With GGA-PBEsol, we obtain for ZnScSe₂ in R3̄m a calculated VBM–CBM gap of 0.00 eV.
Calculations on CaNbNO2 in I4cm with GGA-PBEsol yield a direction-averaged hole mass mh (harmonic mean) of 0.493 m_e, a G_VRH of 52.99 GPa, an E_VRH of 142.3 GPa, a second-order elastic constant C11 of 278.3 GPa, a second-order elastic constant C12 of 108.2 GPa and a second-order elastic constant C13 of 89.35 GPa.
Calculations on NaScAg₂Cl₆ in R3 with r²SCAN+D3(BJ)-ATM (remark: doubtful: it includes the strain energy of another functional's geometry) yield a heat of formation of -1.69 eV/atom.
Calculations on Ra₂YAsO₆ in Fm3̄m with GGA-PBEsol yield a heat of formation of -2.60 eV/atom.
Calculations on Zr₂Ta₂SiGe in Imma (ε_biax = +1% in the (001) plane) with r²SCAN yield a unit-cell parameter a of 5.486 Å, a b of 5.487 Å, a unit cell dimension c of 14.88 Å, a theoretical density of 9.565 g/cm^3, a mean nearest-neighbour (NN) spacing of 2.763 Å and a min. Zr–1NN distance of 2.818 Å.
Calculations on HfCu₃Se₃S in R3m with r²SCAN yield a theoretical density of 5.867 g/cm^3, a mean nearest-neighbour (NN) spacing of 2.409 Å, a unit-cell parameter a of 7.993 Å, a unit cell dimension c of 9.793 Å, an average bond length from S to its 4 closest atoms of 2.359 Å and an average bond length from Se to its 4 closest atoms of 2.501 Å.
With vdW-DF3-opt1, we obtain for NbMoV₂C₂ in P4mm an atomic volume of 11.7 Å^3/atom.
With MACE-MPA-0+D3(BJ) (machine-learned potential), we obtain for lead tetrachloride in C2/c (P = 3 GPa) an atomic volume of 25.8 Å^3/atom. Measurements on PbCl4 (C2/c) at ambient pressure find a volume of 30.40 Å³/atom (150 K, diffraction).